Computed values

| formula | space group | method | cell volume per atom [Å³/atom] | experimental value |
|---|---|---|---|---|
| Gd2Ni2Al | Immm | r2SCAN+rVV10 | 19 | - |
| CaLaGa3O7 | Cmm2 | HSE06 | 14 | - |
| sodium strontium hafnium oxide NaSrHf₇O₁₆ | P1 | PBE0 | 12 | - |
| pyrochlore gadolinium zirconate | - | r2SCAN | 13 | - |
| gadolinium aluminum molybdenum oxide Gd₈Al₇MoO₂₄ | P1̄ | r2SCAN | 11 | - |
| CeAsO | I4/mmm | r2SCAN | 20 | - |
| thulium copper silicide TmCu₂Si₂ | I4/mmm | r2SCAN | 15 | - |
| LiSiF₅ | C2/c | r2SCAN+rVV10 | 12 | - |
| Cu13Ge2 | P-1 | r2SCAN | 12 | - |
| LiCr(PO4)F | P-1 | r2SCAN+U | 11 | - |
| cesium cadmium selenide Cs₂CdSe₂ | Ibam | HSE06 | 39 | - |
| HoIn15Sb16 | Cm | r2SCAN+rVV10 | 35 | - |
| yttrium platinum silicide Y₃Pt₇Si₄ | C2/m | r2SCAN | 17 | - |
| copper gallium telluride Cu₂GaTe₃ | Imm2 | r2SCAN | 26 | - |
| intermetallic Y₃MgZn₄ | P4/mmm | r2SCAN+rVV10 | 21 | - |
| rubidium mercury oxide Rb₂HgO₂ | I4/mmm | r2SCAN+rVV10 | 24 | volume = 24.20 Å³/atom (diffraction) |
| ordered Hg₀.₅Cd₀.₅Te | P4̄m2 | r2SCANh | 35 | - |
| calcium iridium silicide CaIr₆Si₄ | P6̄m2 | r2SCAN | 15 | - |
| rock-salt magnesium selenide | Fm3̄m | r2SCAN+rVV10 | 20 | - |
| manganese iron germanide Mn₂Fe₃Ge | I4₁/amd | r2SCAN | 13 | - |
| CoSc7W12O48 | P1 | r2SCAN | 18 | - |
| copper chromium oxide Cu₂₃CrO₂₄ | P1̄ | r2SCAN+U | 11 | - |
| barium yttrium iridium oxide Ba₂YIrO₆ | Fm3̄m | r2SCAN | 15 | - |
| manganese beryllium silicide MnBe₂Si | R3m | r2SCAN | 11 | - |
| Ti7Sn4 | R-3m | r2SCAN | 19 | - |
| Ba2YTaO6 | I4/m | r2SCAN | 15 | - |
| PdBe2 | Fd-3m | r2SCAN | 10 | - |
| Mg2Co5B4 | Fmmm | r2SCAN | 10 | - |
| intermetallic Ti₂Sn₃ | Cmce | r2SCAN | 21 | - |
| intermetallic Ce₂Sn₅ | Cmmm | r2SCAN+rVV10 | 27 | - |
| intermetallic FePd₆In | P4/mmm | r2SCAN | 15 | - |
| bismuth scandium oxide BiScO₄ | Cmmm | r2SCAN+rVV10 | 13 | - |